At the DFT (PBEsol) level, TaMo [R-3m] (under biaxial strain of +1.5% in the (0001) plane) shows a volume per atom of 16.6 A^3/atom.
According to rigid-ion Morse (force field), zinc aluminate spinel (under uniaxial strain of -0.8% in the [001] direction) has a volume per atom of 9.3 A^3/atom. Experimentally, unstrained ZnAl2O4 (Fd-3m) has a volume of 9.44 Å³/atom (diffraction).
According to DFT (PBE), ZrTiH4 [C2/m] (under biaxial strain of -1% in the (001) plane) has a volume per atom of 8.2 A^3/atom.
According to DFT (PBE), lithium tantalate [Pnma] has a volume per atom of 10.7 A^3/atom. As measured, LiTaO3 (R3c) has a volume of 10.56 Å³/atom (diffraction).
According to DFT (PBEsol), SnSi2O6 [C2/c] (under biaxial strain of +0.5% in the (100) plane) has a volume per atom of 12.3 A^3/atom.
At the MEAM (force field) level, CoFe2 [Fmmm] (under biaxial strain of -2% in the (001) plane) shows a volume per atom of 11.2 A^3/atom.
According to Stillinger-Weber (force field), Zn2SeTe [P3m1] has a volume per atom of 25.6 A^3/atom.
At the SevenNet-l3i5+D3(BJ) (machine-learned potential) level, La4ZnAs4O [P-43m] (under biaxial strain of -3% in the (001) plane) shows a volume per atom of 24.1 A^3/atom.
At the PET-OMat-S (machine-learned potential) level, Ca3SbN [Pm-3m] (+2% uniaxial strain along [110]) shows a volume per atom of 23.5 A^3/atom. Experiment gives unstrained Ca3SbN (Pm-3m) a volume of 22.87 Å³/atom (diffraction).
According to DFT (PBE), ditungsten nitride [P-31m] (under biaxial strain of +2% in the (0001) plane) has a volume per atom of 12.7 A^3/atom.
At the DFT (LDA) level, GeZnSSe [P-6m2] shows a volume per atom of 24.5 A^3/atom.
At the MACE-MPA-0 (machine-learned potential) level, TiTaNb2Ru4 [Amm2] (at 4 gigapascals) shows a volume per atom of 15.5 A^3/atom.
At the DFT (PBEsol) level, GaAlAs2 [P3m1] shows a volume per atom of 23.4 A^3/atom.
According to r2SCAN+rVV10, TiCoCl6 [R3] has a volume per atom of 22.6 A^3/atom.
According to MACE-MPA-0+D3(BJ) (machine-learned potential), tricadmium silicate [P4/nmm] (under biaxial strain of +0.5% in the (001) plane) has a volume per atom of 13.2 A^3/atom.
At the DFT (PBE) level, zirconium silicate [P-3m1] shows a volume per atom of 22.9 A^3/atom. Experimentally, ZrSiO4 (I41/amd) has a volume of 10.94 Å³/atom (diffraction).
At the RPBE level, ZrVSiGe [Pm] shows a volume per atom of 16.8 A^3/atom.
At the rev-vdW-DF2 level, W3ZrS6Se2 [Imm2] shows a volume per atom of 19.7 A^3/atom.
According to DFT (LDA), Mo2S3Se [P21/m] (-2.4% biaxial strain in the (001) plane) has a volume per atom of 17.0 A^3/atom.
According to DFT (PBEsol), Nb2MnB2 [P4/mbm] (ferromagnetically ordered) has a volume per atom of 11.0 A^3/atom.
At the PET-MAD-S 1.6 (machine-learned potential) level, Cd5Se4Te [I-4m2] shows a volume per atom of 30.1 A^3/atom.
According to DFT (LDA), WMo [Cmme] (under biaxial strain of -1.6% in the (001) plane) has a volume per atom of 15.1 A^3/atom.
At the DFT (PBE) level, GaAl3N4 [P3m1] (under biaxial strain of -0.5% in the (0001) plane) shows a volume per atom of 11.0 A^3/atom.
At the rev-vdW-DF2 level, Ge2Ga2Te5 [P-3m1] (under biaxial strain of +1.6% in the (0001) plane) shows a volume per atom of 27.4 A^3/atom.
At the PBE+D3(BJ) level, selenium [P3_121] (under uniaxial strain of +2% in the [0001] direction) shows a volume per atom of 24.1 A^3/atom. Experimentally, unstrained Se (P3221) has a volume of 27.10 Å³/atom (diffraction).
According to PET-OMat-S (machine-learned potential), CsInCl2 [Cmcm] has a volume per atom of 37.8 A^3/atom.
At the DFT (PBEsol) level, TaRu [R-3m] shows a volume per atom of 15.7 A^3/atom. Experimentally, TaRu (P4/mmm) has a volume of 15.37 Å³/atom (diffraction).
According to MACE-MPA-0 (machine-learned potential), PtNi3GeSi3 [Pm] (under uniaxial strain of -1% in the [100] direction) has a volume per atom of 13.3 A^3/atom.
At the CHGNet 0.3.0 (machine-learned potential) level, MgCdZn4O6 [R3] shows a volume per atom of 13.1 A^3/atom.
At the DFT (PBE) level, La2SSe2 [P-6m2] shows a volume per atom of 35.1 A^3/atom.
At the DFT (PBEsol) level, pre-perovskite PTO [I4/m] (under biaxial strain of +1.5% in the (001) plane) shows a volume per atom of 14.8 A^3/atom. When unstrained PbTiO3 (I4/m) is measured, the volume is 14.65 Å³/atom (293 K, diffraction).
According to MACE-MPA-0 (machine-learned potential), Ba2TiNbO6 [P4/mmm] (at 7.5 gigapascals) has a volume per atom of 13.2 A^3/atom.